Computed values

Cd2P2Sr (P-3m1) | r²SCAN | crystal density: 5.176 g/cm^3 | average nearest-neighbor distance ⟨dNN⟩: 2.740 Å | lattice parameter a: 4.358 Å | cell length c: 7.302 Å | average distance from the P site to its 7 nearest neighbors: 2.870 Å [measured: a = 4.338 Å (powder, Guinier X-ray diffraction)]
K4NiO4 (C2/m), (010)-layered antiferromagnetic order | r²SCAN | crystal density: 2.939 g/cm^3 | average nearest-neighbor distance ⟨dNN⟩: 2.188 Å
BiSTl (C2/m) | r²SCAN+D3(BJ) | crystal density: 8.878 g/cm^3 | average nearest-neighbor distance ⟨dNN⟩: 2.826 Å | lattice parameter a: 12.06 Å | cell length b: 3.567 Å | cell length c: 7.800 Å | β (conventional cell): 96.87 degrees
Mo3N8Ta5 (Amm2) | r²SCAN | crystal density: 13.03 g/cm^3 | average nearest-neighbor distance ⟨dNN⟩: 2.187 Å | lattice parameter a: 5.571 Å | cell length b: 5.879 Å | cell length c: 10.15 Å | average distance from the Mo site to its 6 nearest neighbors: 2.194 Å
AlB2-type B2Ti | r²SCAN | crystal density: 4.504 g/cm^3 | average nearest-neighbor distance ⟨dNN⟩: 1.958 Å | lattice parameter a: 3.027 Å | cell length c: 3.228 Å | average distance from the Ti site to its 12 nearest neighbors: 2.379 Å [measured: density = 4.53 g/cm³ (AlB2 type (C32), X-ray density), a = 3.02, c = 3.21 Å (C32)]
Cd2HgTe3 (Imm2) | PBEsol | crystal density: 6.513 g/cm^3 | average nearest-neighbor distance ⟨dNN⟩: 2.813 Å | lattice parameter a: 4.603 Å | cell length b: 13.79 Å | cell length c: 6.492 Å | average distance from the Cd site to its 4 nearest neighbors: 2.812 Å
Br6Rb2Ta (Fm-3m) | r²SCAN | crystal density: 4.632 g/cm^3 | average nearest-neighbor distance ⟨dNN⟩: 2.829 Å | lattice parameter a: 10.60 Å | average distance from the Rb site to its 12 nearest neighbors: 3.750 Å [measured: a = 10.62 Å (single crystal, 296 K, single-crystal X-ray diffraction)]
CrFe2O6Zn (R3) | PBEsol | crystal density: 5.684 g/cm^3 | average nearest-neighbor distance ⟨dNN⟩: 1.899 Å | lattice parameter a: 4.912 Å | cell length c: 13.63 Å | average distance from the Fe site to its 6 nearest neighbors: 1.961 Å
Ag7Co3 (C2/m) | PBEsol | crystal density: 10.28 g/cm^3 | average nearest-neighbor distance ⟨dNN⟩: 2.628 Å | lattice parameter a: 14.27 Å | cell length b: 3.782 Å | cell length c: 5.658 Å | β (conventional cell): 99.78 degrees
body-centered cubic Ag | r²SCAN | crystal density: 10.24 g/cm^3 | average nearest-neighbor distance ⟨dNN⟩: 2.832 Å | lattice parameter a: 3.270 Å | average distance from the Ag site to its 8 nearest neighbors: 2.832 Å [measured: Ag (Fm-3m): density = 10.5 g/cm³ (bulk)]
FeY (P63/mmc) | r²SCAN | crystal density: 5.964 g/cm^3 | average nearest-neighbor distance ⟨dNN⟩: 2.511 Å | lattice parameter a: 4.690 Å | cell length c: 4.232 Å | average distance from the Fe site to its 2 nearest neighbors: 2.116 Å
BiC2GaSc4 (P-6m2) | r²SCAN | crystal density: 5.559 g/cm^3 | average nearest-neighbor distance ⟨dNN⟩: 2.491 Å | lattice parameter a: 3.384 Å | cell length c: 14.53 Å | average distance from the Bi site to its 12 nearest neighbors: 3.304 Å